Computed values

A sheet of VOCl in Pmmn (2 layers) was studied in r2SCAN+D3(BJ), where its largest atomic spin magnetic moment equals 1.876 μ_B.

Within LDA+U, the (001) surface of Ni2PtF8 in C2/m (4.2 Å film) (remark: not the ground state) is found to have a largest atomic spin magnetic moment of 1.768 μ_B.

Within HISS, a (101) thin film of Pt4Ag (about 10 Å thick ({531} on the underlying cubic axes), with Rh for the outermost Pt) (remark: doubtful) is found to have a largest atomic spin magnetic moment of 1.545 μ_B.

Within r2SCAN meta-GGA, a neutral Al vacancy in Al2O3 in Cm (30-atom cell) (remark: doubtful) is found to have a largest atomic spin magnetic moment of 0.793 μ_B.

Within HSE06 hybrid DFT, MgLa2VO6 in R-3, #148 is found to have a largest atomic spin magnetic moment of 0.834 μ_B.

Within Hartree-Fock, wolframite-type NiMoO4 is found to have a largest atomic spin magnetic moment of 1.875 μ_B. Measurements on NiMoO4 (C2/m) find an ordered moment of 1.45 μB (for Ni, 1.5 K, neutron powder diffraction).

Within DFT (PBEsol), Li9MgCo2O3 in P-3m1, #164 is found to have a largest atomic spin magnetic moment of 1.735 μ_B.

Within PBEsol+U+D4, N on the O site (N_O) in Cs2UO2Cl4 in C2/m, #12 (25% N) (remark: doubtful: differences from other cells or methods may come from unequal k-meshes, smearings or other settings) is found to have a largest atomic spin magnetic moment of 0.353 μ_B.

Within r2SCAN-L, fluorite PuO2 is found to have a largest atomic spin magnetic moment of 4.131 μ_B.

A (100) film of Cs2MoOF5 (about 10 Å thick ({110} on the underlying cubic axes), with Br for the outermost F) was studied in DFT (PBEsol), where its largest atomic spin magnetic moment equals 0.504 μ_B.

H substituting for O in scheelite-type SrMoO4 in I41/a (2.5% H) was studied in HSE06 hybrid DFT (remark: doubtful: differences from other cells or methods may come from unequal k-meshes, smearings or other settings), where its largest atomic spin magnetic moment equals 0.464 μ_B.

Within HSE06 hybrid DFT, the (100) face of SmSF in P4/nmm, #129 (3.9 Å film) is found to have a largest atomic spin magnetic moment of 4.966 μ_B.

SrTiF5 in C2/c, #15 was studied in DFT (PBEsol), where its largest atomic spin magnetic moment equals 0.734 μ_B.

HfVBr6 in P-31m, #162 was studied in DFT-LDA (remark: doubtful: the moment doesn't fit the electron count, so bands are partly filled on this k-mesh), where its largest atomic spin magnetic moment equals 2.312 μ_B.

Within r2SCAN+D3(BJ)-ATM, the (010) face of SrVO3 in P2_1/m, #11 (7.9 Å film) is found to have a largest atomic spin magnetic moment of 0.810 μ_B.

Within HSE03, NbWV2O8 in Cm, #8 is found to have a largest atomic spin magnetic moment of 1.751 μ_B.

Ca2MnSnSe4 in P2/m, #10 was studied in r2SCAN+rVV10, where its largest atomic spin magnetic moment equals 4.630 μ_B.

Within r2SCAN meta-GGA, the (001) face of PaCl4 in I4_1/amd, #141 (11.2 Å film) is found to have a largest atomic spin magnetic moment of 0.971 μ_B.

Within HSE03, an isolated sheet of Ag2MoBr6 is found to have a largest atomic spin magnetic moment of 1.757 μ_B.

Within r2SCAN meta-GGA, the (100) face of Cs2OsCl5Br in I4mm, #107 (10.9 Å film) is found to have a largest atomic spin magnetic moment of 1.348 μ_B.

Ca3CePd4 in P4/mmm, #123 was studied in r2SCAN meta-GGA, where its largest atomic spin magnetic moment equals 0.660 μ_B.

A (001) film of EuVO4 (about 11 Å thick) was studied in r2SCAN meta-GGA, where its largest atomic spin magnetic moment equals 6.046 μ_B.

Within r2SCAN+D3(BJ), a sheet of VPt3S4Se4 in Pm (1 layer) is found to have a largest atomic spin magnetic moment of 1.263 μ_B.

Ru on the Nb site (Ru_Nb) in GdNbO4 in C2/c, #15 (1 in 4) was studied in r2SCAN meta-GGA, where its largest atomic spin magnetic moment equals 6.935 μ_B.

Within HISS, the (100) face of VAlO3 in P2_1/m, #11 (19.6 Å film) (remark: not the ground state) is found to have a largest atomic spin magnetic moment of 1.701 μ_B.

The (100) face of RhAg2F8 in C2/m, #12 (9.6 Å film) was studied in r2SCAN meta-GGA, where its largest atomic spin magnetic moment equals 0.956 μ_B.

CrGaB2O6 in R-3, #148 was studied in TASK, where its largest atomic spin magnetic moment equals 3.069 μ_B.

Within HSE06 hybrid DFT, the (110) face of BaRu2O8 in C2/m, #12 (14.1 Å film) is found to have a largest atomic spin magnetic moment of 0.445 μ_B.

Within HISS, V6WO12 in R-3, #148 is found to have a largest atomic spin magnetic moment of 1.661 μ_B.

Tl2CrFI3 in Immm, #71 was studied in HISS, where its largest atomic spin magnetic moment equals 3.358 μ_B.

Within DFT (PBEsol), an isolated sheet of CuSO4 is found to have a largest atomic spin magnetic moment of 0.596 μ_B.

Within HSE06 hybrid DFT, the (001) surface of VF3 in Pnma (7.8 Å film) is found to have a largest atomic spin magnetic moment of 1.703 μ_B.